Simulation summary

GaAl3N4 (space group R3m), +1% biaxial strain in the (0001) plane by hybrid DFT (HSE06) → calculated bandgap energy 4.24 eV [measured: Al0.75Ga0.25N (alloy, wurtzite, P63mc): band gap = 5.25 eV (film, 300 K, deep-UV photoluminescence)]
half-Heusler HfPtGe (space group F-43m) by SCAN → me* 1.00 m_0
Au2SnInSb (space group P3m1) by rVV10 → ΔEf -0.10 eV/atom
orthorhombic B5N3PAs (space group Imm2), (100)-plane biaxial strain: +3% by hybrid DFT (HSE06) → calculated bandgap energy 1.07 eV
rhombohedral MgGeS3 (space group R-3) by HISS → calculated lowest direct band-gap energy E_dir 2.421 eV
monoclinic PtV2HfS8 (space group C2/m) by DFT (LDA) (remark: doubtful: it includes the strain energy of another functional's geometry) → ΔEf -1.03 eV/atom
cubic SnCoLa3 (space group Pm-3m) by mBEEF → N(E) within ~0.2 eV of EF 0.639 states/eV per atom
tetragonal InTi2LaC (space group P4/mmm), lattice fixed to that of LaTi2AlC by hybrid DFT (HSE06) (remark: doubtful: the cells may be in different spin or electronic states, so their differences needn't come from the stated change) → N(E) within ~0.2 eV of EF 0.455 states/eV per atom
rhombohedral Mo6V (space group R-3m) by PET-OMat-S (machine-learned potential) (remark: without LO-TO splitting) → highest phonon wavenumber at q = 0 (without LO–TO splitting) 246 cm^-1
cubic YLa3O (space group Pm-3m), external pressure of 1 GPa by hybrid DFT (HSE06) → volume 27.6 Å3/atom
cubic AlLaF6 (space group Fm-3m) by r²SCAN+D3(BJ) → volume 17.7 Å3/atom
ilmenite NbLiO3, (11-20)-plane biaxial strain: -1% by DFT (PBEsol) → lowest optical phonon frequency at Γ (imaginary shown as negative) 169.9 cm^-1
tetragonal Ni2IrRuSi8 (space group P4/mmm) by hybrid DFT (HSE06) → lowest optical phonon frequency at Γ (imaginary shown as negative) 119.2 cm^-1
rhombohedral Ca4N2HCl (space group R-3m) by PBE0 → calculated lowest direct band-gap energy E_dir 4.000 eV, polycrystalline shear modulus in the Voigt-Reuss-Hill approximation 40.46 GPa, VRH-averaged elastic modulus E 98.51 GPa, elastic constant C11 139.2 GPa, elastic constant C12 36.68 GPa, elastic constant C13 23.08 GPa
trigonal Sn2MgSe2Te (space group P3m1) by PET-OMAD-S (machine-learned potential) → bulk modulus 49 GPa
rhombohedral InGa2B2Bi5 (space group R3m), lattice fixed to that of InGa2B2Sb5 by hybrid DFT (HSE06) → N(E) within ~0.2 eV of EF 0.114 states/eV per atom